Computed values

We ran PBEsol on SrIn$_{2}$As$_{2}$ (P6$_{3}$/mmc) (-3.6% uniaxial deformation along [11-20]) and found that its average volume per atom is 27.4 Å³ per atom.
When ordered BaHf$_{0.5}$Zr$_{0.25}$Ti$_{0.25}$O$_{3}$ (I4mm) (-1.5% strain along the [100] axis, no transverse cell relaxation) is calculated with PBE, the strain-induced change in total energy is 3.357 meV atom⁻¹ and the σ$_{uniaxial}$ (tensile > 0) is -4.756 GPa.
When gadolinium oxyselenide (P-3m1) (+1.5% uniaxial deformation along [0001]) is calculated with SCAN, the maximum spin magnetic moment on a single atom is 6.838 μB.
We ran LDA on an isolated sheet of SnAs$_{2}$Se$_{2}$Te$_{2}$ (in the unit cell of SnSb$_{2}$Se$_{2}$Te$_{2}$) (remark: doubtful) and found that its electron work function is 5.19 eV.
When Al$_{2}$GaP$_{2}$As (P3m1) ((10-10) biaxial strain, ε = +3%) is calculated with PBE0@PBE, the computed bandgap is 2.26 eV.
We ran r²SCAN on an isolated sheet of ordered MoS$_{1.5}$Se$_{0.5}$ (ε = +1.5% along the shortest lattice translation, zero transverse strain) and found that its direction-averaged hole mass m$_{h}$ (harmonic mean) is 2.357 mₑ, its strain-induced change in total energy is 2.540 meV atom⁻¹ and its uniaxial membrane stress (negative in compression) is 1.917 N/m.
When MoRu$_{2}$Ni$_{2}$Al$_{4}$ (P3m1) is calculated with PET-OMat-S (machine-learned potential), the Hill-averaged shear modulus G$_{H}$ is 16.72 GPa, the Young's modulus (Voigt–Reuss–Hill average) is 48.15 GPa, the elastic tensor component C$_{11}$ is 146.7 GPa, the elastic tensor component C$_{12}$ is 135.4 GPa, the elastic tensor component C$_{13}$ is 116.0 GPa and the elastic tensor component C$_{33}$ is 174.8 GPa.
When defect chalcopyrite CdGa2Se4 (I-4) (+2% biaxial strain in the (110) plane, other dimensions held) is calculated with LDA, the computed minimum vertical band gap is 1.127 eV. In the lab, unstrained CdGa2Se4 (I-4) shows a smallest direct gap of 2.43 eV (optical absorption).
When ordered Hf$_{0.75}$Zr$_{0.25}$O$_{2}$ (P-42m) is calculated with PBE, the average volume per atom is 11.3 Å³ per atom.
When ScIn$_{2}$Fe$_{3}$O$_{9}$ (Cmc2$_{1}$) is calculated with PBE+U, the maximum spin magnetic moment on a single atom is 4.260 μB.
When ordered Al$_{0.75}$Ga$_{0.25}$Sb$_{0.5}$As$_{0.5}$ (Fmm2) ((001) biaxial strain, ε = +0.8%) is calculated with PBE, the average volume per atom is 27.0 Å³ per atom.
When Ag$_{3}$In$_{3}$SnSb (Pmm2) is calculated with PBEsol, the average volume per atom is 23.0 Å³ per atom.
When ordered Sc$_{0.5}$Ga$_{0.5}$N (R-3m) is calculated with SCAN, the average volume per atom is 10.4 Å³ per atom.
When rocksalt titanium(IV) carbide (Fm-3m) is calculated with LAK, the Poisson's ratio (Voigt–Reuss–Hill average) is 0.201, the v$_{L}$ (polycrystal) is 10.46 km/s, the aggregate shear-wave velocity V$_{S}$ is 6.398 km/s and the elastic Debye temperature θ$_{D}$ is 965.0 K. When TiC (Fm-3m) is measured, the Poisson's ratio is 0.188 (NaCl type, ceramic, 296 K, hot pressed, porosity below 2%), the longitudinal speed of sound is 10.09 km/s (ceramic, 96% dense, pulse-echo ultrasonic), the transverse speed of sound is 6.1 km/s (ceramic, 96% dense, pulse-echo ultrasonic) and the Debye temperature is 935 K (single crystal, 295 K, from elastic constants, ultrasonic coherent pulse/cw velocities along [110]).
We ran LDA on RuNiGe (P6$_{3}$/mmc) and found that its electronic density of states near the Fermi level (within about 0.2 eV) is 0.823 states/eV per atom.
We ran HSE06@PBE on indium pyrosilicate (C2/m) ((100) biaxial strain, ε = +2.25%) and found that its computed bandgap is 4.17 eV.
We ran PBE on TiNb (Cmmm) and found that its v$_{L}$ (polycrystal) is 5.298 km/s, its aggregate shear-wave velocity V$_{S}$ is 2.339 km/s and its elastic Debye temperature θ$_{D}$ is 302.2 K. Experimentally, Ti0.5Nb0.5 (alloy) has a Debye temperature of 236 K (calorimetric, read from smoothed curve through measured alloy data).
We ran GW (G₀W₀@PBE) on wurtzite gallium monophosphide (P6$_{3}$mc) and found that its computed bandgap is 1.91 eV. Experimentally, GaP (P63mc) has a band gap of 2.19 eV (nanostructure, film, 10 K, photoluminescence excitation).
We ran PBE on an isolated sheet of aluminium nitride (remark: without LO-TO splitting) and found that its highest optical phonon frequency at Γ is 857 cm-1.
When ordered CsSn$_{2}$Cl$_{2.5}$Br$_{2.5}$ (Cm) is calculated with PBEsol (remark: doubtful), the direction-averaged hole mass m$_{h}$ (harmonic mean) is 3.735 mₑ.
We ran PBE on Ta$_{3}$W$_{3}$C$_{4}$ (P3m1) and found that its average volume per atom is 12.4 Å³ per atom.
We ran MACE-MPA-0 (machine-learned potential) on cesium manganese triiodide (P6$_{3}$/mmc) ((0001) biaxial strain, ε = +2%) and found that its average volume per atom is 44.2 Å³ per atom. Measurements on unstrained CsMnI3 (P63/mmc) find a volume of 40.42 Å³/atom (diffraction).
When ordered Sc$_{0.5}$In$_{0.5}$N (R-3m) is calculated with SevenNet-l3i5+D3(BJ) (machine-learned potential), the average volume per atom is 12.0 Å³ per atom.
When indium monobromide (Cmcm) (at a pressure of 4.5 GPa) is calculated with PET-MAD-S 1.6 (machine-learned potential), the average volume per atom is 27.4 Å³ per atom. When InBr (Cmcm) at ambient pressure is measured, the volume is 32.67 Å³/atom (diffraction).